[r²SCAN] Co2MnAl (110) surface (Fm-3m): E_ads(F) from r2SCAN = -1.174 eV
[r²SCAN+rVV10] Ca5Sb2Te2 (100) surface (Cmce): surface energy σ = 0.6 J/m2
[r²SCAN+rVV10] BiSb3S6 (Pmc21): volume per atom = 25 Å3/atom
[r²SCAN] Zr2Cr4Si5 (Ibam), no spin: ΔH_f = -0.5 eV/atom
[r²SCAN] Cu16MnFe7Sn8Se32 (I-42m): D_calc = 5.55 g/cm³, decomposition energy ΔE_d (compound minus competing phases) = 25 meV atom⁻¹, energy of cohesion = 3.58 eV/atom, electronic DOS g(E_F) = 0.00 per eV per atom
[PBEsol] La3Pd4 (R-3): modulus of rigidity = 17 GPa, Young's modulus of elasticity = 48 GPa
[r²SCAN] V5C2 (C2/m), (131) surface: electron work function = 3.8 eV
[r²SCAN] monazite-type BiPO4 (P21/c), no spin: ΔH_f = -2.1 eV/atom; vs measured: BiPO4 (monoclinic, P21/c): formation enthalpy -2.026 eV/atom
[r²SCAN] SrV2O6 (strontium metavanadate) (C2/m): volume per atom = 15 Å3/atom; vs measured: SrV2O6 (Pnma): volume 12.49 Å³/atom (diffraction)
[r²SCAN+rVV10] Mg3MoO6 (R-3): D_calc = 4.10 g/cm³, decomposition energy ΔE_d (compound minus competing phases) = 63 meV atom⁻¹, energy of cohesion = 5.52 eV/atom
[r²SCAN, from the Fermi surface] FeNi3Be2 (P4/mmm): average Drude plasma frequency = 5.89 eV
[r²SCAN (on a learned potential's structures, which DFT didn't relax again where its forces were small, with any size correction from that potential's own relaxations)] diopside-type CaMgGe2O6 (remark: here with no correction for the supercell's size): oxygen vacancy migration energy for three-dimensional diffusion = 2.70 eV
[optB86b-vdW] PdAu2Te6 (P-31m): D_calc = 9.10 g/cm³, decomposition energy ΔE_d (compound minus competing phases) = -1 meV atom⁻¹, electronic DOS g(E_F) = 0.54 per eV per atom
[r²SCAN] Gd3BiO3 (C2/m): surface energy for the energetically favored orientation and termination = 0.72 J/m2
[r²SCAN] NaSr3TaO6 (R-3c): magnetic moment per atom = 0.0 μ_B/atom
[r²SCAN] ScZrMnCo3 (10-11) surface (R3m): surface energy σ = 2.2 J/m2
[r²SCAN] CuAgBe4 (F-43m): volume per atom = 10 Å3/atom
[r²SCAN] NiPdTe (P4/nmm): magnetic moment per atom = 0.0 μ_B/atom
[r²SCAN] MnFe3Ga2 (Cmmm): ΔH_f = -0.1 eV/atom
[r²SCAN] MgZn2-type ZrRu2 (10-12) surface: electron work function = 4.0 eV
[the study of adsorption in HSE06 (starting from r²SCAN's structures)] Sc4In2O9 (P-3c1), (0001) surface, slab: large: HSE06 adsorption energy of F = 0.953 eV
[HSE06] LaIn3S6 (P21/m): ΔH_f = -1.1 eV/atom
[r²SCAN] Co23Rh24InAs24 (Pm): volume per atom = 13 Å3/atom
[HSE06 with independent particles, at long wavelengths] WMo2O6 (P42/mnm), wavelength: 589: zero-frequency refractive index n(0) from HSE06 bands in the IPA = 2.68, zero-frequency IPA birefringence from the HSE06 band structure = 0.060